compound	space group	case	functional	remark	result	experimental value
tetragonal AgCsCl2	-	neutral Cs vacancy, 32-atom simulation cell	r2SCAN	-	theoretical largest E_g near the Fermi energy 2.761 eV; theoretical occupied-unoccupied gap 0.000 eV	AgCsCl2 (Cmcm): optical gap = 4.38 eV (powder, indirect, microcrystals grown with NaCl additive (Na/Ag = 0.5), Tauc plot)
SnZn2Se4	I-4	-	HSE06	-	theoretical largest E_g near the Fermi energy 1.758 eV; theoretical occupied-unoccupied gap 1.758 eV	-
IrFr3F6	Fm-3m	neutral Fr vacancy (12-fold site), 40-atom simulation cell	DD-r²SCANH	doubtful: the run may have ended in a false, metastable or unconverged electronic or spin state	theoretical largest E_g near the Fermi energy 2.046 eV; theoretical occupied-unoccupied gap 1.711 eV	-
In3GaN4	R-3m	-	TPSS	-	theoretical largest E_g near the Fermi energy 0.245 eV; theoretical occupied-unoccupied gap 0.245 eV	-
layered perovskite strontium orthotitanate	-	Cd on the Sr site, 1 out of 10	B3LYP	-	theoretical largest E_g near the Fermi energy 3.864 eV; theoretical occupied-unoccupied gap 3.864 eV	undoped Sr2TiO4 (I4/mmm): band gap = 3.25 eV (powder, photoelectrochemical photocurrent spectrum)
GaIn2ScO6	Cm	-	HSE06	-	theoretical largest E_g near the Fermi energy 3.705 eV; theoretical occupied-unoccupied gap 3.705 eV	-
wurtzite gallium phosphide	-	Se on the Ga site, with 6.25% selenium	mBEEF	-	theoretical largest E_g near the Fermi energy 0.605 eV; theoretical occupied-unoccupied gap 0.405 eV	GaP (P63mc): band gap = 2.19 eV (nanostructure, film, 10 K, photoluminescence excitation)
Chevrel-phase Mo3Te4	-	S on the Te site (3-fold site), 1 out of 16	r2SCAN	-	theoretical largest E_g near the Fermi energy 0.891 eV; theoretical occupied-unoccupied gap 0.053 eV	undoped Mo3Te4 (hR15, R-3): band gap = 0 eV (a metal, no gap)
Cd5MgSe4Te2	P3m1	P on the Se site (site 3 of 4), 1 out of 12	r²SCAN+D4	-	theoretical largest E_g near the Fermi energy 1.014 eV; theoretical occupied-unoccupied gap 0.000 eV	-
ferroelectric lithium tantalate	R3c	Au on the Ta site, 1 out of 14	revM11	-	theoretical largest E_g near the Fermi energy 9.095 eV; theoretical occupied-unoccupied gap 9.095 eV	undoped LiTaO3 (R3c): band gap = 4.8 eV
Y2FrF7	Cmmm	neutral F vacancy (site 3 of 3), 30-atom simulation cell	HSE06	-	theoretical largest E_g near the Fermi energy 6.479 eV; theoretical occupied-unoccupied gap 1.360 eV; net magnetic moment of the simulation cell (spin only) 1 Bohr magnetons; highest spin moment of any atom 0.062 Bohr magnetons	-
TiSi3O8	P3	neutral Si self-interstitial, 36-atom simulation cell	HSE06	-	theoretical largest E_g near the Fermi energy 3.130 eV; theoretical occupied-unoccupied gap 2.226 eV	-
LaTaN2O	Pmc21	C substituting for N (6-fold site), 1 in 16	PBEsol	doubtful	theoretical largest E_g near the Fermi energy 0.601 eV	undoped LaTaN2O (perovskite): optical gap = 2.0 eV (powder, 298 K, diffuse reflectance onset)
monoclinic indium niobate	-	-	HSE12	-	theoretical largest E_g near the Fermi energy 5.304 eV; theoretical occupied-unoccupied gap 5.304 eV	-
Mg4Ba8AsO11	C2	-	HSE06	doubtful: the run may have ended in a false, metastable or unconverged electronic or spin state	theoretical largest E_g near the Fermi energy 2.039 eV; highest spin moment of any atom 0.000 Bohr magnetons	-
magnesium metasilicate post-perovskite	Cmcm	-	DD-r²SCANH	-	theoretical largest E_g near the Fermi energy 9.063 eV; theoretical occupied-unoccupied gap 9.063 eV	MgSiO3 (enstatite, Pbca): band gap = 8.8 eV (300 K, normal-incidence specular reflectance)
Al2O3 (alumina)	Pm	neutral Al vacancy (site 5 of 6), 30-atom simulation cell	TASK	-	theoretical largest E_g near the Fermi energy 6.216 eV; theoretical occupied-unoccupied gap 0.313 eV	undoped Al2O3 (phase not stated): band gap = 8.85 eV (perpendicular orientation)
Y2Tl2SSe3	P3m1	neutral S vacancy, 32-atom cell	DD-r²SCANH	-	theoretical largest E_g near the Fermi energy 0.894 eV; theoretical occupied-unoccupied gap 0.812 eV	-
LiNb3O8	Cm	-	HSE06	-	theoretical largest E_g near the Fermi energy 3.819 eV; theoretical occupied-unoccupied gap 3.819 eV	LiNb3O8 (P21/c): band gap = 3.76 eV (powder, diffuse reflectance)
RbNaCuP	P21/m	neutral P vacancy, 32-atom cell	HSE06	-	theoretical largest E_g near the Fermi energy 0.868 eV; theoretical occupied-unoccupied gap 0.189 eV; net magnetic moment of the simulation cell (spin only) 1 Bohr magnetons	-
TlRb4F5	I4	neutral Tl vacancy, 40-atom simulation cell	PBEsol	-	theoretical largest E_g near the Fermi energy 3.390 eV; theoretical occupied-unoccupied gap 0.341 eV	-
CuK4CsO2Se	P4/mmm	Cd on the Cu site, 1 out of 4	DD-r²SCANH	-	theoretical largest E_g near the Fermi energy 2.067 eV; net magnetic moment of the simulation cell (spin only) 1 Bohr magnetons; highest spin moment of any atom 0.115 Bohr magnetons	-
Cu3PS2Se2	Pmn21	-	PBEsol+D3(BJ)	-	theoretical largest E_g near the Fermi energy 0.476 eV; theoretical occupied-unoccupied gap 0.476 eV	-
Pb2SO4F2	C2/c	-	HISS	-	theoretical largest E_g near the Fermi energy 5.668 eV; theoretical occupied-unoccupied gap 5.668 eV	-
TiCdK2O4	I-4	Hf on the Ti site, 1 out of 4	HSE06	-	theoretical largest E_g near the Fermi energy 4.385 eV; theoretical occupied-unoccupied gap 4.385 eV	-
AlIn5As6	P31m	-	r2SCAN	-	theoretical largest E_g near the Fermi energy 0.495 eV; theoretical occupied-unoccupied gap 0.495 eV	-
ZrF4	I41/amd	Ta substituting for Zr, 1 in 8	PBEsol	-	theoretical largest E_g near the Fermi energy 5.382 eV; theoretical occupied-unoccupied gap 0.500 eV	-
MnGdGe2O7	Cmme	neutral interstitial Ar, 44-atom simulation cell	HSEsol	-	theoretical largest E_g near the Fermi energy 3.440 eV; theoretical occupied-unoccupied gap 3.440 eV; net magnetic moment of the simulation cell (spin only) 44 Bohr magnetons; highest spin moment of any atom 6.931 Bohr magnetons	-
Al2Ga4InP7	R3m	-	PBEsol	doubtful: it relaxed to a cell whose proportions differ from the given one's by over 8%	theoretical largest E_g near the Fermi energy 1.157 eV; theoretical occupied-unoccupied gap 1.157 eV	-
ordered Sr0.2Ca0.8O	C2/m	P on the O site (next to 4 Ca and 2 Sr), 1 out of 15	SCAN+rVV10	-	theoretical largest E_g near the Fermi energy 1.915 eV; theoretical occupied-unoccupied gap 0.530 eV	-
CSiO4	P21	Ga on the C site, 1 out of 4	PBEsol	-	theoretical largest E_g near the Fermi energy 5.207 eV; theoretical occupied-unoccupied gap 0.000 eV	-
SnSi5Ge6	P2	-	PBEsol	-	theoretical largest E_g near the Fermi energy 0.341 eV; theoretical occupied-unoccupied gap 0.341 eV	-